Calculated properties

Crystal & Symmetry & Case & Functional & Average volume per atom [A^3/atom] & experiment \\
\hline
LaMnPO & P4/nmm & under an applied pressure of 4 GPa & r2SCAN meta-GGA & 17.4 & - \\
Co$_2$FeZn & P4/mmm & - & GGA-PBEsol & 11.1 & - \\
AuZnGa & F-43m & - & DFT-LDA & 17.7 & - \\
Hf2NbTiO8 & P-42m & +0.8% uniaxial strain along [001] & GGA-PBE & 10.9 & - \\
InGa$_5$As$_6$ & Cm & - & PET-MAD-S 1.6 (machine-learned potential) & 23.7 & - \\
β-SnSe & Cmcm & -0.8% uniaxial strain along [001] & rev-vdW-DF2 & 26.7 & unstrained SnSe (Fm-3m): volume = 27.27 Å³/atom (diffraction) \\
Hf$_5$NbN$_6$ & C2/m & biaxial ε$_∥$ = -1.5%, (001) plane & GGA-PBE & 11.3 & - \\
In$_8$PAs$_7$ & Pm & - & PET-OMAD-S (machine-learned potential) & 27.9 & - \\
AgNbO3 & P4/mbm & - & r2SCAN meta-GGA & 12.1 & AgNbO3 (Pbcm): volume = 12.15 Å³/atom (292 K, diffraction) \\
TaNbC$_2$ & P4/mmm & biaxial ε$_∥$ = -1.5%, (110) plane & SevenNet-l3i5 (machine-learned potential) & 11.1 & - \\
Si & Ia-3 & - & DFT-LDA & 17.6 & volume = 18.26 Å³/atom (diffraction) \\
rock-salt zirconium(III) nitride & - & - & rSCAN & 12.0 & volume = 11.99 Å³/atom (diffraction) \\